Formula	Symmetry	Case	lab value	Functional	Remark	Result
monoclinic InGaAlN3	#8	+2.4% (010) biaxial strain	-	revPBE	-	electron band mass 0.14 mₑ
rhombohedral Zr3Ge3N8	#166	-	-	GLLB-SC	-	calculated direct band gap 3.089 eV
orthorhombic PtNi3Si4	#26	+2% strain along the [100] axis, no transverse cell relaxation	-	DFT (PBE)	-	DOS near E_F (about ±0.4 eV) 0.278 states/eV per atom; uniaxial stress (+ tensile, − compressive) 4.128 GPa
LiZn5O3F5	R3m	-	-	SevenNet-0 (machine-learned potential)	-	atomic volume 12 Å3/atom
tetragonal Cd2HgSSe2	#119	-	-	DFT-LDA	-	calculated energy gap 0.0 eV
IrCo	P63/mmc	+3.6% biaxial strain in the (0001) plane	-	rSCAN	not the ground state; doubtful: the k-mesh, or the interpolation on it, may be too coarse	DOS near E_F (about ±0.2 eV) 0.831 states/eV per atom; average v_F 3.864 10⁵ m/s; spin polarization ratio near the Fermi energy -55.25 %
tetragonal Ge5SiN8	#82	-	-	r2SCAN meta-GGA	-	static dielectric constant κ 11
rhombohedral BaHgF4	#166	-	-	GLLB-SC	-	electron band mass 0.77 mₑ
rhombohedral lithium manganese(III) oxide	#160	-	LiMnO2 (Pmmn): formation enthalpy = -839.4 kJ/mol (powder, 300 K)	DFT (PBE)	not the ground state	enthalpy of formation -1.7 eV/atom
Ho2Mn12GaGe11	P6mm	-	-	DFT (PBE)	-	atomic volume 15 Å3/atom
orthorhombic TiMoSi4	#38	(100) plane strained biaxially by +2.4%, remaining dimensions unchanged	-	DFT (PBEsol)	-	DOS near E_F (about ±0.2 eV) 0.628 states/eV per atom; mean biaxial stress (tension positive) 6.673 GPa
rhombohedral NbMoCN	#160	-2% (0001) biaxial strain	-	DFT (PBE)	-	atomic volume 11 Å3/atom
trigonal PbSnCO	#156	-	-	optB88-vdW	-	enthalpy of formation 0.0 eV/atom
Li3As	Fm-3m	-	-	optB88-vdW	-	lowest optical phonon frequency at Γ (imaginary shown as negative) 176.6 cm^-1
tetragonal ZrNbO4	#115	-	-	LAK	-	DOS near E_F (about ±0.2 eV) 0.670 states/eV per atom
cubic K2MgZnH6	#225	lattice fixed to that of Rb2MgZnH6	-	DFT (PBEsol)	doubtful: the gap is so narrow that the bands may be crossed or inverted	calculated energy gap 0.1 eV